Simulation summary

Calculations on Li (I4/mmm) with rev-vdW-DF2 yield a bulk modulus of 14 GPa. Experiment gives Li (Im-3m) a bulk modulus of 11.6 GPa (experimental value quoted from Kittel's table).
Calculations on AlHfTa (P6₃/mmc) (in the HfZrAl lattice) with DFT-HSE06 yield a bulk modulus of 101 GPa.
Calculations on CuDyPb (F-43m) with MACE-MPA-0 (machine-learned potential) yield a bulk modulus of 72 GPa.
With DFT-r2SCAN, we obtain for Mg₃MnNi₂ (P4/mmm) (remark: not the ground state) a bulk modulus of 71 GPa.